NaDySe₂ (R3̄m) by r²SCAN+rVV10 => shear modulus 30 GPa, Young's modulus (Y) 74 GPa
Zr₃Ni₆Al₂ (Im3̄m) by r2SCAN => shear modulus 82 GPa, Young's modulus (Y) 209 GPa
SrSiO₃ (strontium metasilicate) (P2₁2₁2₁) by r2SCAN => shear modulus 38 GPa, Young's modulus (Y) 94 GPa
cubic double perovskite PMW by r2SCAN => shear modulus 72 GPa, Young's modulus (Y) 185 GPa
Ti₃B₄ (Immm) by r2SCAN => shear modulus 227 GPa, Young's modulus (Y) 513 GPa
Eu₂CoAl₄Si₂ (I4/mmm) by r2SCAN => shear modulus 52 GPa, Young's modulus (Y) 126 GPa
Cu3Sn (Cmcm) by r2SCAN => shear modulus 48 GPa, Young's modulus (Y) 127 GPa [experiment: shear modulus 46.7 GPa (by the pulse-echo method), Young's modulus 123.2 GPa (by the pulse-echo method)]
ordered InSe₀.₅S₀.₅ (R3m) by r²SCAN+rVV10 => shear modulus 16 GPa, Young's modulus (Y) 41 GPa
LuScO3 (Ibca) by r²SCAN+rVV10 => shear modulus 80 GPa, Young's modulus (Y) 208 GPa
BiInS₂ (P2₁/m) by r²SCAN+rVV10 => shear modulus 16 GPa, Young's modulus (Y) 43 GPa
Nb₅C₂ (C2/c) by r2SCAN => shear modulus 76 GPa, Young's modulus (Y) 206 GPa
BeGeN2 (I-42d) by r2SCAN => shear modulus 155 GPa, Young's modulus (Y) 373 GPa